Simulation summary

## CdPdSi (Fmmm), external pressure of 3 GPa
GGA-PBEsol results
volume: 16.3 Å³ per atom

## InSc₄N₅ (C2/m), -1% [010] uniaxial strain
GGA-PBEsol results
longest distance from In to its first shell of neighbours: 2.322 Å
mean transverse strain: 0.211 %

## Fe₃BiF₁₂ (Im3̄m)
PBE+U results
volume: 17.0 Å³ per atom

## HfGe2SiO8 (Pm), +1.6% biaxial strain in the (001) plane, other dimensions held
GGA-PBEsol results
energy relative to the unstrained cell: 8.570 meV/atom
mean in-plane stress, positive in tension: 8.502 GPa

## 4H-copper (P6₃/mmc)
EAM (force field) results
remark: without LO-TO splitting
highest zone-center phonon: 259 cm⁻¹

## t-tellurium, (0001)-plane biaxial strain: -1%
PBE+D3(BJ) results
lattice constant a: 4.259 Å
lattice constant c: 5.997 Å
density: 6.748 g/cm³
strain normal to the (0001) plane: 0.777 %
measured: unstrained Te (hexagonal-rhombohedral, metallic, P3121): density = 6.24 g/cm³; unstrained Te (α, P3121): a = 4.45, c = 5.93 Å

## Ga4PAs3 (Amm2), -3% biaxial strain in the (001) plane
r²SCAN results
hole mass (harmonic mean over directions): 0.159 m_e
energy relative to the unstrained cell: 17.43 meV/atom
mean in-plane stress, positive in tension: -4.385 GPa

## calcium zirconium trioxide (P3m1)
rigid-ion Morse (force field) results
remark: without LO-TO splitting
highest zone-center phonon: 757 cm⁻¹

## Hg2SeTe (P3m1)
Stillinger-Weber (force field) results
volume: 30.8 Å³ per atom

## Hf6GaPb (Pm-3), on the lattice of Ta6GaPb
GGA-PBE results
mean distance to the nearest neighbour: 2.692 Å
mean distance from the Hf site to its 14 nearest neighbours: 3.075 Å

## Nb₃TiHf₂N₆ (P3m1), uniaxial ε_[112̄0] = +3%, ε⊥ = 0
PET-OMAD-S (machine-learned potential) results
energy relative to the unstrained cell: 12.17 meV/atom
uniaxial stress, positive in tension: 11.63 GPa

## rock-salt lithium chloride
GGA-PBEsol results
remark: without LO-TO splitting
highest zone-center phonon: 209 cm⁻¹
measured: LiCl (Fm-3m): highest zone-centre phonon = 201 cm⁻¹ (film, far-infrared transmission)